Calculations on alpha-TeO2 (P41212) with r2SCAN yield a highest vibration at Γ, without the longitudinal shift of 779 cm⁻¹, a strongest Raman line between 120 and 400 cm⁻¹ of 148 cm⁻¹, a scattering efficiency of the strongest Raman line between 120 and 400 cm⁻¹ of 995.1 10⁻⁹ per cm and steradian, a scattering efficiency of all the Raman lines between 120 and 400 cm⁻¹, longitudinal ones aside of 1823.3 10⁻⁹ per cm and steradian and a share of the strongest Raman line between 120 and 400 cm⁻¹ in the spectrum's area of 21 %. Measurements on TeO2 (P41212) find a highest zone-centre phonon of 784 cm⁻¹ (alpha-TeO2 tetragonal, single crystal, polarized Raman).

Calculations on LiPdGe2 (Pbam) with r2SCAN yield a net magnetic moment of 0.00 μB/atom.